rev-vdW-DF2 gives rhombohedral graphite (C) [R-3m] a V/N of 8.6 Å^3/atom. Experimentally, C (R-3m) has a volume of 8.74 Å³/atom (diffraction). HSE06 gives SrPtAl [P-62m] a C33 of 141.0 GPa, a C44 of 44.15 GPa, a Voigt-Reuss-Hill Poisson ratio ν_VRH of 0.406, a speed of sound (longitudinal, polycrystalline) of 3.463 km/s, a polycrystalline transverse sound velocity of 1.381 km/s and a Debye temperature from elastic constants of 166.6 K. r²SCAN+rVV10 predicts that SnAuNi [#139] has a V/N of 17.0 Å^3/atom. SevenNet-l3i5 (machine-learned potential) gives InYSe2 [#160] a bulk elastic modulus of 30 GPa. HSE06 gives Zn2Pt4HfY [#187] a theoretical E_gap of 0.00 eV. HSE06 gives Mn2MgNAs [#63] (remark: doubtful: a missing or small moment may come from starting with too little spin, or none) a density of states N(E) averaged over approximately EF ± 0.2 eV of 0.438 states/eV per atom. r2SCAN predicts that AuSr2O2Br [#166] (on the lattice of Sr2AgO2Br) has an average nearest-neighbour interatomic distance of 2.357 angstrom and a mean Au-site bond distance (CN = 2) of 2.014 angstrom. r2SCAN predicts that PdRb2F2I2 [#25] has a formation energy from the elements of -1.77 eV atom⁻¹.